First-principles data

ordered W₀.₅Mo₀.₅Te₂, As incorporated on the Te sublattice (As_Te) (site 4 of 4) in a sheet, 6.25% As | GGA-PBE | electron work function: 4.33 eV
orthorhombic AuCuSb (010) surface (Pmm2, #25), 14.7 Å film | WC | electron work function: 4.64 eV
ordered Sn₀.₅Ge₀.₅S₂, Al incorporated on the Ge sublattice (Al_Ge) in a sheet, 25% Al | PBE+D3(BJ) | electron work function: 6.53 eV
L12 ZrIr₃ (111) surface, 6.9 Å film | BLYP | electron work function: 4.19 eV
orthorhombic CrAs (010) surface (Pnma, #62), 7.2 Å film | GGA-PBEsol | electron work function: 4.81 eV
TaB₂, slab model of the (11-20) surface, about 9 Å thick, with Nb for the outermost Ta | PW91 | electron work function: 4.66 eV
rhombohedral Ca₂N (11-20) surface (R-3m, #166), 8.9 Å film | r²SCAN | electron work function: 2.26 eV; vs experiment: Ca2N (R-3m): work function = 2.6 eV (photoemission)
trigonal VMoO₂ (10-10) surface (P-3m1, #164), 7.1 Å film | GGA-PBE (remark: doubtful: the cells may differ in a second way, such as a distortion that only some of them made, so their differences needn't come from the stated change) | electron work function: 3.95 eV
tetragonal Pd₄Se (001) surface (P-42₁c, #114), 8.5 Å film | GGA-PBE | electron work function: 4.75 eV
VTaC2 (P4/mmm), (110) surface, 6.5 Å film | GGA-PBE | electron work function: 3.77 eV
rhombohedral CuAl (11-20) surface (R-3m, #166), 8.2 Å film | LDA | electron work function: 4.69 eV
YMnAl, slab model of the (100) surface, about 10 Å thick (on the ordered crystal's own axes), with Pb for the outermost Al | GGA-PBEsol | electron work function: 3.70 eV
orthorhombic CoFe (100) surface (Cmmm, #65), 6.9 Å film | GGA-PBE | electron work function: 3.34 eV
cubic ordered Cs₀.₂₅Rb₀.₇₅ (110) surface (Fm-3m, #225), 16.0 Å film | revPBE | electron work function: 2.12 eV
t-Te (0001) surface, 10.0 Å film | GGA-PBE | electron work function: 4.35 eV; vs experiment: Te (P3121): work function = 4.95 eV
orthorhombic Au₃In (100) surface (Pmmn, #59), 7.1 Å film | GGA-PBEsol | electron work function: 4.87 eV
hexagonal NbSe₂ (P6₃/mmc, #194), atomically thin sheet, 3 layers | LDA | electron work function: 5.83 eV; vs experiment: NbSe2 (P63/mmc): work function = 5.9 eV
1T-PtTe₂ (10-10) surface, 7.0 Å film | LDA | electron work function: 5.07 eV; vs experiment: PtTe2 (1T, P-3m1): work function = 4.65 eV (single crystal, (001) face, ultraviolet photoelectron spectroscopy)
L12 MnPt₃ (111) surface, 4.4 Å film | LDA | electron work function: 5.56 eV
orthorhombic Si₅CGe₄ (100) surface (Imm2, #44), 7.5 Å film | GGA-PBE | electron work function: 4.61 eV
NiAs, (11-20) film, about 7 Å thick | GGA-PBE | electron work function: 4.89 eV
IrCoSi2 (P21), (001) surface, 9.3 Å film | GGA-PBE | electron work function: 4.65 eV
PtSi, slab model of the (100) surface, about 11 Å thick, with Al for the outermost Si | GGA-PBE | electron work function: 4.25 eV
cubic ScB₁₂ (001) surface, 7.4 Å film | GGA-PBEsol | electron work function: 5.28 eV
tetragonal Mg₂CaSn₂S₅ (100) surface (I4/mmm, #139), 6.0 Å film | GGA-PBE | electron work function: 3.98 eV
hexagonal ordered Hf₀.₂₅Zr₀.₇₅ (0001) surface (P6₃/mmc, #194), 10.2 Å film | GGA-PBEsol | electron work function: 4.33 eV
orthorhombic HfMoSi (001) surface (Pnma, #62), 4.1 Å film | GGA-PBEsol | electron work function: 4.40 eV
CoNiGeSi (P21/m), (001) surface, 17.5 Å film | r²SCAN | electron work function: 4.61 eV
Nb₃Au₂, slab model of the (001) surface, about 8 Å thick | LDA | electron work function: 5.04 eV
Mo (110) surface, 8.9 Å film | GGA-PBE | electron work function: 4.61 eV; vs experiment: work function = 4.95 eV ((110) face)
tetragonal TiIn (110) surface (P4/mmm, #123), 10.5 Å film | GGA-PBEsol | electron work function: 4.17 eV
Ta₃Cl₈, atomically thin sheet | r²SCAN | electron work function: 4.18 eV